Hf1 S4 Sn1(010) surface [Pc, no. 7], film thickness 6.3 Å by PBE0@PBE → ionisation energy 7.1 eV
O5 Ti1 W1(100) surface [Pmn2₁, no. 31], film thickness 3.8 Å by r2SCAN → ionisation energy 7.3 eV
antifluorite Li2S [Fm-3m], (111) surface, 9.9 Å film by PBEsol → ionisation energy 4.6 eV
aluminum niobate(010) surface [Pbcn, no. 60], film thickness 5.6 Å by PBEsol → ionisation energy 7.5 eV
titanium dioxide(001) surface [Pnma, no. 62], film thickness 9.0 Å by PBE → ionisation energy 6.6 eV; vs expt.: TiO2 (P42/mnm): ionisation energy = 7.57 eV (single crystal, (001) face, UPS work function plus XPS valence-band edge)
Ge1 N1 Na1(112̄0) surface [P6₃mc, no. 186], film thickness 4.7 Å by PBE → ionisation energy 3.3 eV
CdI2-type tin diselenide, atomically thin sheet, layer number N = 1 by PBE+D3(BJ) → ionisation energy 5.9 eV
ordered PbS₀.₅Se₀.₂₅Te₀.₂₅(100) surface [C2/m, no. 12], film thickness 7.0 Å by HSE06@PBE → ionisation energy 5.6 eV
ordered Cd₀.₇₅Zn₀.₂₅Se₀.₅Te₀.₅(010) surface [Cm, no. 8], film thickness 11.1 Å by rSCAN → ionisation energy 5.8 eV
ordered YSc₀.₅In₀.₅N₂(010) surface [Cm, no. 8], film thickness 6.8 Å by PBE → ionisation energy 3.8 eV
GaAl2As3, (100) film, about 10 Å thick ({110} on the underlying cubic axes) by HSE06@PBE → ionisation energy 5.6 eV
zincblende indium antimonide(110) surface, film thickness 14.1 Å by PW91 → ionisation energy 4.4 eV; vs expt.: ionisation energy = 4.84 eV (single crystal, (110) face, 1x1 surface)
BiAsO4 [I41/a], (001) surface, 8.7 Å film by HSE06 → ionisation energy 8.2 eV
beta-silicon nitride(0001) surface, film thickness 5.8 Å by HSE06@PBE → ionisation energy 7.1 eV
2H-SiC [P63mc], (10-10) surface, 5.4 Å film, hydrogen-capped by HSE06@PBE → ionisation energy 5.7 eV
Pt1 Se4 Sn1 [P2/m, no. 10], atomically thin sheet, 2-layer by LDA → ionisation energy 5.4 eV
C2 Hf1 Si1(112̄0) surface [P6₃mc, no. 186], film thickness 6.6 Å by PBE → ionisation energy 3.7 eV
monoclinic gallium oxide(100) surface, film thickness 17.9 Å by PBEsol → ionisation energy 7.1 eV
Al1 Ga5 N6(101̄0) surface [P31m, no. 157], film thickness 9.5 Å by PBEsol+D3(BJ) → ionisation energy 5.8 eV
Mg2SSe [P3m1], (11-20) surface, 10.4 Å film by r2SCAN+D3(BJ) → ionisation energy 6.6 eV
Al3 As1 P2(112̄0) surface [P3m1, no. 156], film thickness 3.9 Å by HSE06 → ionisation energy 6.4 eV
wurtzite zinc telluride(101̄0) surface, film thickness 3.8 Å by PBE → ionisation energy 5.4 eV; vs expt.: ZnTe (cubic): ionisation energy = 5.76 eV (298 K, photoelectric threshold)
B1 aluminum nitride(110) surface, film thickness 7.2 Å by PBE → ionisation energy 4.4 eV; vs expt.: AlN (P63mc): ionisation energy = 9.5 eV (air-exposed epitaxial film, unchanged after sputter and anneal, synchrotron ARUPS)
HfSn2SSe5 [Cm], sheet, 1 layer by rev-vdW-DF2 → ionisation energy 6.1 eV